Simulation summary

Crystal	Symmetry	System	experimental value	Method	Remark	Result
potassium hexachloromanganate(IV) (K₂MnCl₆)	No. 225	-	-	DFT-r2SCAN	-	maximum site-projected spin moment 3.003 μB
Pb₆S₂Se₃Te	No. 156	Se_S× (site 1 of 2), 36-atom supercell, referenced to the pure elements	-	DFT-PBEsol	-	formation enthalpy 0.0 eV
Ag3AuS2	Ibam	(010) surface, 19.0 Å film	-	DFT-HSE06	-	ionization potential (IP) 5.2 eV
NaCa₃Bi₂H(100) surface	No. 71	slab thickness = 4.6 Å	-	HISS+SOC	-	ionization potential (IP) 3.2 eV
Au3Cu2	C2/m	(001) surface, 8.9 Å film	-	optB88-vdW	doubtful: the k-mesh, or the interpolation on it, may be too coarse	WF 5.2 eV
Mn₃ZnC	No. 221	-	ordered moment = 1.3 μB (powder, for Mn, 295 K, neutron diffraction)	DFT (LDA)	-	DOS within ~0.4 eV of E_F 0.741 states/eV per atom; DOS spin polarization near E_F -29.96 %; maximum site-projected spin moment 2.400 μB
HfNbN₂(010) surface	No. 57	slab thickness = 10.5 Å	-	DFT-r2SCAN	-	mean nearest-neighbour (NN) spacing 2.171 angstrom; z_max − z_min of the slab's atomic positions 9.352 angstrom; shortest interatomic distance d_min 2.106 angstrom
barium titanium oxide (BaTiO₃)	No. 20	Cs_Ba (site 1 of 2), substitution level 1/6	-	r2SCAN+rVV10	-	net spin magnetisation per cell 1 μB; maximum site-projected spin moment 0.690 μB
Pt₄SeS₃O₁₆	No. 44	-	-	r2SCAN+D3(BJ)	-	hole eff. mass (directional harmonic avg.) 2.616 m₀
Ti₂Pd₂GaSb(110) surface	No. 122	slab thickness = 6.4 Å	-	DFT-PBEsol	-	WF 4.2 eV
Ca₂CuNiSi₄	No. 44	-	-	DFT-r2SCAN	-	V/N 18 A^3/atom
Pt₃Ni(110) surface	No. 47	slab thickness = 4.4 Å	-	DFT-HSE06	doubtful: it includes the strain energy of another functional's geometry	surface formation energy 1.6 J m⁻²
Ca₅Ag(100) surface	No. 12	slab thickness = 12.1 Å	-	vdW-DF3-opt2	-	computed energy band gap 0.0 eV
La₂Rh₂Pd₄B	No. 123	V_Rh×, cell size N_atoms = 36	-	DFT-HSE06	-	DOS within ~0.4 eV of E_F 0.148 states/eV per atom
Mg₅ZnGa₆(001) surface	No. 71	slab thickness = 19.0 Å	-	DFT-HSE06	-	computed energy band gap 0.0 eV
HP2-silicon(IV) sulfide	-	-	-	DFT (LDA)	-	computed width of the largest electronic gap close to E_F 2.404 eV; computed highest occupied to lowest unoccupied eigenvalue gap 2.404 eV
Sc₃Si₂	No. 127	Al_Si, substitution level 1/12	-	DFT-r2SCAN	-	DOS within ~0.4 eV of E_F 0.845 states/eV per atom
Au₂CuSn₃(100) surface	No. 12	slab thickness = 19.5 Å	-	DFT-PBEsol	-	WF 4.6 eV
Ni₄InSn₆	No. 121	-	-	DFT-r2SCAN	-	lattice constant a 6.767 angstrom; c 9.370 angstrom; density 8.219 g/cm³; mean nearest-neighbour (NN) spacing 2.588 angstrom; shortest interatomic distance d_min 2.521 angstrom
W₄Mo₅(110) surface	No. 139	slab thickness = 13.3 Å	-	DFT-HSE06	-	DOS within ~0.2 eV of E_F 0.501 states/eV per atom
RhInBi(110) surface	No. 216	slab thickness = 16.0 Å	-	DFT-PBEsol	-	surface formation energy 0.8 J m⁻²
Ni₂Zr₃Ge₄	No. 12	-	-	DFT-PBEsol	-	softest optical mode frequency at q = 0 (negative if unstable) 64.35 cm-1
FeCoSi(101̄0) surface	No. 189	slab thickness = 10.1 Å	-	HISS	doubtful: the run may have ended in a false, metastable or unconverged electronic or spin state	DOS within ~0.2 eV of E_F 0.133 states/eV per atom; DOS spin polarization near E_F 94.72 %; maximum site-projected spin moment 3.112 μB
KFeAgF₆	No. 5	V_F× (site 3 of 3), cell size N_atoms = 27	-	DFT-r2SCAN	-	maximum site-projected spin moment 4.104 μB
Ag₂Au₆Ga₂Sb	No. 8	-	-	DFT-PBEsol	-	density 14.30 g/cm³; mean nearest-neighbour (NN) spacing 2.727 angstrom; lattice constant a 15.30 angstrom; b-axis lattice constant 4.002 angstrom; c 6.565 angstrom; angle between the a and c axes of the conventional cell 106.6 deg
Hg₆SeSTe₄	No. 8	-	-	PET-MAD-S 1.6 (machine-learned potential)	-	K_0 42 GPa
HfNbTi₃C₅	No. 160	Ti_Nb×, 40-atom supercell, referenced to the pure elements	-	r2SCAN+rVV10	-	formation enthalpy -0.7 eV
RhCu₂Al₃	No. 123	-	-	DFT-PBEsol	-	DOS within ~0.2 eV of E_F 0.352 states/eV per atom; single-crystal elastic constant C11 159.7 GPa; single-crystal elastic constant C12 162.7 GPa; single-crystal elastic constant C13 128.8 GPa; single-crystal elastic constant C33 216.8 GPa; single-crystal elastic constant C44 100.9 GPa
6H-carborundum	-	Ge_C (site 1 of 3), 4.17% Ge doping	-	DFT-r2SCAN	-	lattice constant a 3.114 angstrom; c 15.29 angstrom; average of the 4 shortest interatomic distances from the doping site 2.146 angstrom; change in average atomic volume 3.553 %
Ti₆TaMoCu₄	No. 139	-	-	PET-OMat-S (machine-learned potential)	-	formation energy from the elements 0.0 eV/atom
ZrPt₆Ag	No. 123	-	-	DFT (LDA)	-	formation energy from the elements -0.6 eV/atom
AgAlSiTe₃Se	No. 1	-	-	MACE-MPA-0 (machine-learned potential)	-	formation energy from the elements -0.3 eV/atom